compound & symmetry & method & remark & result & measured \\
\hline
CuAu-ordered GaAlAs$_2$ & - & hybrid DFT (HSE06) & - & lattice thermal conductivity along the a axis at 300 K from the Boltzmann transport equation with HSE06 44.95 W/mK; bb component of the lattice thermal conductivity tensor at 300 K (BTE with HSE06 force constants) 44.95 W/mK; lattice thermal conductivity along the c axis at 300 K (BTE, HSE06) 39.33 W/mK; cutoff MFP giving half of the total lattice thermal conductivity at 300 K by the BTE with the HSE06 hybrid functional 264.8 nm; direction-averaged LTC in the isotopically pure limit at 300 K (phonon BTE at the HSE06 level) 43.86 W/mK; proportion of heat-carrying phonon scattering due to 4-phonon interactions at 300 K (Peierls-Boltzmann equation, HSE06 hybrid functional) 9.7 % & Al0.5Ga0.5As (alloy, F-43m): thermal conductivity 11 W/(m K) (alloy) \\
calcium ferrite-type CaAl2O4 & Pnma & hybrid DFT (HSE06) & - & lattice thermal conductivity along the a axis at 300 K from the Boltzmann transport equation with HSE06 10.07 W/mK; bb component of the lattice thermal conductivity tensor at 300 K (BTE with HSE06 force constants) 21.48 W/mK; lattice thermal conductivity along the c axis at 300 K (BTE, HSE06) 9.26 W/mK; cutoff MFP giving half of the total lattice thermal conductivity at 300 K by the BTE with the HSE06 hybrid functional 20.2 nm; direction-averaged LTC in the isotopically pure limit at 300 K (phonon BTE at the HSE06 level) 13.75 W/mK; proportion of heat-carrying phonon scattering due to 4-phonon interactions at 300 K (Peierls-Boltzmann equation, HSE06 hybrid functional) 3.4 % & - \\
AuScSe$_2$ & R$\bar{3}$m, rhombohedral & hybrid DFT (HSE06) & - & lattice thermal conductivity along the a axis at 300 K from the Boltzmann transport equation with HSE06 4.33 W/mK; bb component of the lattice thermal conductivity tensor at 300 K (BTE with HSE06 force constants) 4.33 W/mK; lattice thermal conductivity along the c axis at 300 K (BTE, HSE06) 7.33 W/mK; cutoff MFP giving half of the total lattice thermal conductivity at 300 K by the BTE with the HSE06 hybrid functional 41.6 nm; direction-averaged LTC in the isotopically pure limit at 300 K (phonon BTE at the HSE06 level) 5.36 W/mK; proportion of heat-carrying phonon scattering due to 4-phonon interactions at 300 K (Peierls-Boltzmann equation, HSE06 hybrid functional) 12.5 % & - \\
EuCO$_3$ & Pnma, orthorhombic & hybrid DFT (HSE06) & without scattering by spins & lattice thermal conductivity along the a axis at 300 K from the Boltzmann transport equation with HSE06 1.93 W/mK; bb component of the lattice thermal conductivity tensor at 300 K (BTE with HSE06 force constants) 2.02 W/mK; lattice thermal conductivity along the c axis at 300 K (BTE, HSE06) 2.00 W/mK; direction-averaged LTC in the isotopically pure limit at 300 K (phonon BTE at the HSE06 level) 2.00 W/mK; BTE-calculated κ$_{latt}$ in the direction of easiest heat flow at 300 K (DFT-HSE06) 2.02 W/mK & - \\
Cd$_3$BeSe$_4$ & I$\bar{4}$2m, tetragonal & hybrid DFT (HSE06) & - & lattice thermal conductivity along the a axis at 300 K from the Boltzmann transport equation with HSE06 5.83 W/mK; bb component of the lattice thermal conductivity tensor at 300 K (BTE with HSE06 force constants) 5.83 W/mK; lattice thermal conductivity along the c axis at 300 K (BTE, HSE06) 5.32 W/mK; cutoff MFP giving half of the total lattice thermal conductivity at 300 K by the BTE with the HSE06 hybrid functional 116.5 nm; direction-averaged LTC in the isotopically pure limit at 300 K (phonon BTE at the HSE06 level) 5.81 W/mK; proportion of heat-carrying phonon scattering due to 4-phonon interactions at 300 K (Peierls-Boltzmann equation, HSE06 hybrid functional) 17.0 % & - \\
GeAsN$_3$ & P2$_1$, monoclinic & hybrid DFT (HSE06) & - & lattice thermal conductivity along the a axis at 300 K from the Boltzmann transport equation with HSE06 47.23 W/mK; bb component of the lattice thermal conductivity tensor at 300 K (BTE with HSE06 force constants) 50.38 W/mK; lattice thermal conductivity along the c axis at 300 K (BTE, HSE06) 43.83 W/mK; cutoff MFP giving half of the total lattice thermal conductivity at 300 K by the BTE with the HSE06 hybrid functional 226.8 nm; direction-averaged LTC in the isotopically pure limit at 300 K (phonon BTE at the HSE06 level) 47.96 W/mK; proportion of heat-carrying phonon scattering due to 4-phonon interactions at 300 K (Peierls-Boltzmann equation, HSE06 hybrid functional) 6.2 % & - \\
8H-ZnS & P6$_3$mc, hexagonal & hybrid DFT (HSE06) & - & lattice thermal conductivity along the a axis at 300 K from the Boltzmann transport equation with HSE06 31.70 W/mK; bb component of the lattice thermal conductivity tensor at 300 K (BTE with HSE06 force constants) 31.70 W/mK; lattice thermal conductivity along the c axis at 300 K (BTE, HSE06) 23.70 W/mK; cutoff MFP giving half of the total lattice thermal conductivity at 300 K by the BTE with the HSE06 hybrid functional 336.1 nm; direction-averaged LTC in the isotopically pure limit at 300 K (phonon BTE at the HSE06 level) 31.55 W/mK; proportion of heat-carrying phonon scattering due to 4-phonon interactions at 300 K (Peierls-Boltzmann equation, HSE06 hybrid functional) 16.1 % & ZnS (F-43m): thermal conductivity 27 W/(m K) (300 K); ZnS (wurtzite, P63mc): thermal conductivity 27 W/(m K) (in the basal plane) \\
Ag$_2$CdGeTe$_4$ & I$\bar{4}$, tetragonal & hybrid DFT (HSE06) & - & lattice thermal conductivity along the a axis at 300 K from the Boltzmann transport equation with HSE06 1.24 W/mK; bb component of the lattice thermal conductivity tensor at 300 K (BTE with HSE06 force constants) 1.24 W/mK; lattice thermal conductivity along the c axis at 300 K (BTE, HSE06) 1.30 W/mK; cutoff MFP giving half of the total lattice thermal conductivity at 300 K by the BTE with the HSE06 hybrid functional 80.1 nm; direction-averaged LTC in the isotopically pure limit at 300 K (phonon BTE at the HSE06 level) 1.27 W/mK; proportion of heat-carrying phonon scattering due to 4-phonon interactions at 300 K (Peierls-Boltzmann equation, HSE06 hybrid functional) 24.0 % & - \\
Sr$_2$Sb$_2$O$_7$ & Imma, orthorhombic & hybrid DFT (HSE06) & - & lattice thermal conductivity along the a axis at 300 K from the Boltzmann transport equation with HSE06 3.83 W/mK; bb component of the lattice thermal conductivity tensor at 300 K (BTE with HSE06 force constants) 4.10 W/mK; lattice thermal conductivity along the c axis at 300 K (BTE, HSE06) 3.50 W/mK; cutoff MFP giving half of the total lattice thermal conductivity at 300 K by the BTE with the HSE06 hybrid functional 25.8 nm; direction-averaged LTC in the isotopically pure limit at 300 K (phonon BTE at the HSE06 level) 3.82 W/mK; proportion of heat-carrying phonon scattering due to 4-phonon interactions at 300 K (Peierls-Boltzmann equation, HSE06 hybrid functional) 13.8 % & - \\
Li2ZrN2 & P-3m1 & hybrid DFT (HSE06) & - & lattice thermal conductivity along the a axis at 300 K from the Boltzmann transport equation with HSE06 16.95 W/mK; bb component of the lattice thermal conductivity tensor at 300 K (BTE with HSE06 force constants) 16.95 W/mK; lattice thermal conductivity along the c axis at 300 K (BTE, HSE06) 8.36 W/mK; cutoff MFP giving half of the total lattice thermal conductivity at 300 K by the BTE with the HSE06 hybrid functional 36.1 nm; direction-averaged LTC in the isotopically pure limit at 300 K (phonon BTE at the HSE06 level) 14.48 W/mK; proportion of heat-carrying phonon scattering due to 4-phonon interactions at 300 K (Peierls-Boltzmann equation, HSE06 hybrid functional) 6.3 % & - \\
GdCuO$_2$ & R$\bar{3}$m, rhombohedral & hybrid DFT (HSE06) & without scattering by spins & lattice thermal conductivity along the a axis at 300 K from the Boltzmann transport equation with HSE06 19.87 W/mK; bb component of the lattice thermal conductivity tensor at 300 K (BTE with HSE06 force constants) 19.87 W/mK; lattice thermal conductivity along the c axis at 300 K (BTE, HSE06) 28.12 W/mK; direction-averaged LTC in the isotopically pure limit at 300 K (phonon BTE at the HSE06 level) 23.03 W/mK; BTE-calculated κ$_{latt}$ in the direction of easiest heat flow at 300 K (DFT-HSE06) 28.12 W/mK & - \\
AgSe$_6$Br$_2$ & P$\bar{1}$, triclinic & HSE06+D3 & without scattering by spins, k-mesh untested & lattice thermal conductivity along the a axis at 300 K from the Boltzmann transport equation with HSE06 0.67 W/mK; bb component of the lattice thermal conductivity tensor at 300 K (BTE with HSE06 force constants) 0.80 W/mK; lattice thermal conductivity along the c axis at 300 K (BTE, HSE06) 0.89 W/mK; BTE-calculated κ$_{latt}$ in the direction of easiest heat flow at 300 K (DFT-HSE06) 1.25 W/mK; direction-averaged LTC in the isotopically pure limit at 300 K (phonon BTE at the HSE06 level) 0.86 W/mK & - \\